formula	symmetry	case	theory	atomic volume [Å3/atom]	expt.
AlB6N4P3	R3m, No. 160	-1.5% equibiaxial strain in (0001)	GGA-PBEsol	8.8	-
AuPd4In	P3m1	-	r²SCAN	16.4	-
Ta3W2Cu	P4/mmm, No. 123	-	SOGGA	15.9	-
Al2NP	P-4m2, No. 115	-	PBEsol+D4	14.4	-
CsPbSb	P3m1, No. 156	-	r2SCAN-L	43.5	-
Ba5Mg	P-62m, No. 189	-	mBEEF	56.4	-
W2RhCo	I4/mmm, No. 139	-	vdW-DF-cx	13.6	-
L12 FePd3	-	P = 7.5 GPa	MACE-MPA-0 (machine-learned potential)	14.2	-
orthorhombic CdP2	-	-	r2SCAN+D3(BJ)	23.0	volume 23.07 Å³/atom (diffraction)
Na2AlF5	P4/mmm	-	GGA-PBEsol	13.5	-
ordered Cd0.8Zn0.2Se0.2Te0.8	I-4m2, No. 119	-0.75% equibiaxial strain in (001)	PET-MAD-S 1.6 (machine-learned potential)	32.3	-
BeZn3Te2S2	C2	-	r²SCAN	22.2	-
Al3PAs2	P6_3mc, No. 186	uniaxial strain ε = -3% along [1-100]	GGA-PBEsol	21.7	-
Ru3Ni2Al5	P2/m, No. 10	-	AM05	12.6	-
BaIn2TeSe3	C2	-	r²SCAN	33.6	-
Ga5PAs3Sb	R3m	-	PET-OMat-S (machine-learned potential)	24.4	-
BaPd2Sb	R-3m, No. 166	-	BEEF-vdW	26.6	-
SnTiF6	Fm-3m, No. 225	-	r²SCAN	19.4	-
LiCaZnF6	P312, No. 149	-	GGA-PBEsol	12.2	-
Cu5Ag	P2/m, No. 10	-	r²SCAN	12.4	-
BaGaPO	P3m1, No. 156	-	PBEsol+D3	21.4	-
Ag2Cu3Al3	R32, No. 155	-	r2SCAN+SOC	14.3	-
CaRhAlSi2	I-4m2, No. 119	-	MACE-MPA-0 (machine-learned potential)	17.0	-
HfSiO4	P4/nbm	-	r²SCAN	9.6	HfSiO4 (I41/amd): volume 10.73 Å³/atom (diffraction)